- HfZrO4 (HZO) [Cmmm]: DFT (PBEsol) static dielectric constant 30.3 [experimental value: Hf0.5Zr0.5O2 (ferroelectric orthorhombic, Pca21): static permittivity = 40 (film, 10 nm, C-V measurement)]
- CuScO2 (copper scandium oxide) [P6_3/mmc], lattice parameters set to CuGaO2 values: DFT (PBEsol) static dielectric constant 12.4
- 4H-zinc sulfide, starting from the P63mc structure: DFT (PBE) static dielectric constant 9.3 [experimental value: ZnS (F-43m): static permittivity = 8.9 (300 K, oscillator fit to infrared reflectivity)]
- GaInN3Sc [Imm2], -1.2% (001) biaxial strain: DFT (PBEsol) static dielectric constant 12.3